First-principles data

compound & space group & system & lab value & method & remark & volume [A^3/atom] \\
\hline
defect chalcopyrite cadmium gallium telluride & - & - & volume = 31.32 Å³/atom (diffraction) & WC & - & 31.2 \\
rock-salt GeS & Fm-3m & - & GeS (Pnma): volume = 20.54 Å³/atom (diffraction) & WC & - & 19.4 \\
ScVGaAs & Pmn21 & at 4 GPa & - & DFT-PBEsol & - & 15.6 \\
Mn$_2$Ag$_4$GaSi & #166 & - & - & DFT-PBE & - & 16.4 \\
lithium iron phosphate & #43 & spin-restricted & LiFePO4 (Pnma): volume = 10.41 Å³/atom (diffraction) & DFT-PBE & - & 10.2 \\
Pb$_3$HfNb$_2$O$_9$ & #65 & (100) in-plane biaxial strain of +2% & - & WC & - & 13.7 \\
Sc5In2N7 & C2/m & - & - & DFT-r2SCAN & - & 11.8 \\
trivanadium tetrasulfide & #176 & uniaxial strain ε = +0.8% along [11$\bar{2}$0] & unstrained V3S4 (P63/m): volume = 16.99 Å³/atom (295 K, diffraction) & DFT-PBE & - & 16.7 \\
Sc2InN3 & Immm & -2.4% biaxial strain in the (001) plane & - & PET-OMAD-S (machine-learned potential) & - & 11.2 \\
Ti$_4$CN & #119 & (001) in-plane biaxial strain of +1% & - & PET-MAD-S 1.6 (machine-learned potential) & - & 13.1 \\
B11 TiAg & - & - & TiAg (P4/mmm): volume = 17.17 Å³/atom (diffraction) & EAM (force field) & - & 17.7 \\
MgZnO$_2$ & #160 & (10$\bar{1}$0) in-plane biaxial strain of +1% & - & DFT-PBE & - & 12.4 \\
Ga$_3$Sb$_3$N$_4$As$_2$ & #8 & - & - & DFT-PBE & - & 18.6 \\
Cd$_3$ZnS$_4$ & #156 & - & - & MACE-MPA-0 (machine-learned potential) & - & 24.7 \\
MnVO4 & Cmcm & -3% uniaxial strain along [100] & - & MACE-MPA-0 (machine-learned potential) & doubtful: it relaxed to a cell whose proportions differ from the given one's by over 8% & 12.8 \\
BeReN$_2$ & #194 & - & - & PET-MAD-S 1.6 (machine-learned potential) & - & 8.2 \\